C10H22MnN4O16P4 (P-1): theory against experiment

Volume
- calculated, rVV10: 9.39 Å³/atom
- calculated, r²SCAN+rVV10: 9.136 Å³/atom
- calculated, r²SCAN+U+rVV10: 9.15 Å³/atom
- calculated, vdW-DF-C09: 8.844 Å³/atom
- measured: 9.59 Å³/atom (291 K, diffraction)